{"compound": "silicon(IV) selenide", "space_group": "Ibam", "system": "ε = -3.6% along [001], all other strain components zero", "method": "PBE+D3(BJ)", "⟨dNN⟩ [Å]": 2.288, "min. Se–1NN distance [Å]": 2.288, "longest Se bond length in the first coordination shell [Å]": 2.288}
{"compound": "CoCu", "space_group": "P-6m2", "system": "-1% axial strain in the [11-20] direction", "method": "MEAM (force field)", "volume [Å³ per atom]": 11.6}
{"compound": "21R-zinc monosulfide", "experiment": "ZnS (phase not stated): band gap 3.54 eV (300 K, direct)", "method": "PBE+D3(BJ)", "calculated bandgap [eV]": 2.41}
{"compound": "LaMnSi₂", "space_group": "Cmcm", "system": "-2% (010) biaxial strain", "experiment": "unstrained LaMnSi2 (Cmcm): ordered moment 2.07 μB (for Mn, 2 K, neutron powder diffraction)", "method": "GGA-PBE", "electronic DOS in a window of about ±0.2 eV centered on the Fermi energy [states/eV per atom]": 0.322, "near-EF spin polarization [%]": -7.63, "largest single-site spin moment (m_max) [μ_B]": 2.162}
{"compound": "Pb2SnTiO6", "space_group": "P4mm", "method": "GGA-PBE", "remark": "doubtful: the cell is unstable against strain in DFT", "elastic tensor component C44 [GPa]": 22.87, "Hill-averaged Poisson ratio": 0.324, "longitudinal sound speed in the polycrystalline material [km s⁻¹]": 4.178, "shear sound speed (polycrystalline) [km s⁻¹]": 2.131, "Debye temperature derived from elastic moduli [K]": 296.1}
{"compound": "In₄AlBN₆", "space_group": "P3m1", "method": "GGA-PBEsol", "volume [Å³ per atom]": 13.1}
{"compound": "GdCoNi₄", "space_group": "Cmmm", "method": "r2SCAN+rVV10", "electronic DOS in a window of about ±0.2 eV centered on the Fermi energy [states/eV per atom]": 0.700, "near-EF spin polarization [%]": -52.89, "largest single-site spin moment (m_max) [μ_B]": 6.713}
{"compound": "TaMoS₄", "space_group": "P-6m2", "method": "rev-vdW-DF2", "formation energy per atom [eV per atom]": -1.10}
{"compound": "Sr₂TiPbO₆", "space_group": "Amm2", "system": "P = 9 GPa", "method": "HSEsol", "calculated Eg^dir [eV]": 3.270}
{"compound": "tantalum monophosphide", "space_group": "P-6m2", "experiment": "TaP (I41md): bulk modulus 225 GPa (synchrotron XRD in a diamond anvil cell)", "method": "r2SCAN meta-GGA", "K0 [GPa]": 211}
{"compound": "FePtNi2", "space_group": "P4mm", "method": "GGA-PBE", "electronic DOS in a window of about ±0.2 eV centered on the Fermi energy [states/eV per atom]": 1.190, "avg. Fermi velocity vF [10⁵ m/s]": 2.890, "near-EF spin polarization [%]": -63.43, "largest single-site spin moment (m_max) [μ_B]": 2.806, "Drude plasma energy ħω_p averaged over directions [eV]": 5.983, "in-plane Drude plasma frequency [eV]": 6.510}
{"compound": "In₄S₃Se₃", "space_group": "R32", "system": "-3.6% (10-10) biaxial strain", "method": "PET-MAD-S 1.6 (machine-learned potential)", "remark": "without LO-TO splitting", "ω_max(Γ) [cm⁻¹]": 316}
{"compound": "wurtzite gallium mononitride", "system": "+2% axial strain in the [1-100] direction", "experiment": "unstrained GaN (P63mc): highest zone-centre phonon 692 cm⁻¹ (300 K, inelastic x-ray scattering)", "method": "Stillinger-Weber (force field)", "remark": "without LO-TO splitting", "ω_max(Γ) [cm⁻¹]": 861}
{"compound": "CdI2-type iron dibromide", "space_group": "P-3m1", "system": "-0.5% axial strain in the [11-20] direction", "experiment": "unstrained FeBr2 (P-3m1): saturation moment per atom 1.416 μB (in a saturating field, 4.2 K, magnetization above the metamagnetic transition at 3.15 T)", "method": "DFT-LDA", "net magnetization [Bohr magnetons per atom]": 1.33}
{"compound": "MgZnO₂", "space_group": "P4/mmm", "system": "under biaxial strain of +3% in the (001) plane, other dimensions fixed", "method": "LDA+U", "frequency of the lowest Γ-point optical mode (negative values denote imaginary frequencies) [cm⁻¹]": 163.3}
{"compound": "Ge8SSe7", "space_group": "Cm", "system": "-1.5% uniaxial strain along [010]", "method": "DFT-LDA", "electron effective mass [mₑ]": 0.23}
{"compound": "potassium hexafluorobromate(V)", "space_group": "R-3", "method": "PBE0@PBE", "calculated Eg^dir [eV]": 5.989}
{"compound": "PdAsSe", "space_group": "Immm", "system": "P = 20 GPa", "method": "DFT-LDA", "electronic DOS in a window of about ±0.2 eV centered on the Fermi energy [states/eV per atom]": 0.459}
{"compound": "TaWMoN₃", "space_group": "R3", "method": "GGA-PBE", "electronic DOS in a window of about ±0.2 eV centered on the Fermi energy [states/eV per atom]": 0.503, "isotropic shear modulus μ (Hill approximation) [GPa]": 185.5, "Hill-averaged Young's modulus [GPa]": 473.1, "elastic tensor component C11 [GPa]": 610.3, "elastic tensor component C12 [GPa]": 183.3, "elastic tensor component C13 [GPa]": 216.8}
{"compound": "SnSi7C8", "space_group": "R3m", "system": "+3% biaxial strain in the (0001) plane, other dimensions held", "method": "GFN1-xTB (tight binding)", "electron effective mass [mₑ]": 0.79}
{"compound": "cadmium dichloride", "space_group": "R-3m", "system": "under biaxial strain of +3% in the (0001) plane, other dimensions fixed", "experiment": "unstrained CdCl2 (R-3m): band gap 6.4 eV (single crystal, near-normal-incidence reflectance)", "method": "PBE+D3(BJ)", "calculated Eg^dir [eV]": 3.365}
{"compound": "Pb₂SSe", "space_group": "R-3m", "method": "GGA-PBEsol", "formation energy per atom [eV per atom]": -0.54}
{"compound": "lithium tetrathioantimonate", "space_group": "I-43m", "method": "DFT-LDA", "remark": "doubtful: it includes the strain energy of another functional's geometry", "formation energy per atom [eV per atom]": -0.84}
{"compound": "Ti2NbCo9", "space_group": "Cmmm", "method": "PET-MAD-S 1.6 (machine-learned potential)", "volume [Å³ per atom]": 11.3}